Calculations on yttrium hafnium zirconium antimonide (Y4Hf3ZrSb4) in C2/m, #12 with r²SCAN yield a density of states within about 0.4 eV of the Fermi level of 0.892 states/eV per atom, a highest zone-centre vibration of the computed cell of 210.3 cm⁻¹ and an energy of mixing from YZrSb and YHfSb in the I4/mmm structure of -0.608 meV/atom.

Calculations on B1 Ga3 In2 Sb6 in Pmm2, #25 with vdW-DF3-opt2 yield a density of states within about 0.4 eV of the Fermi level of 0.104 states/eV per atom.

With r²SCAN, we obtain for CuAu-type NiPt a density of states within about 0.4 eV of the Fermi level of 1.037 states/eV per atom, a spin polarisation near the Fermi level of -59.45 % and a largest spin moment on one atom of 0.933 μB. Experimentally, Ni0.5Pt0.5 (alloy, Fm-3m) has an ordered moment of 0.28 μB (for Ni, magnetic diffuse neutron scattering).

Calculations on strontium palladium platinum antimonide (Sr2PdPtSb2) in Pc, #7 with r²SCAN yield a density of states within about 0.4 eV of the Fermi level of 0.408 states/eV per atom.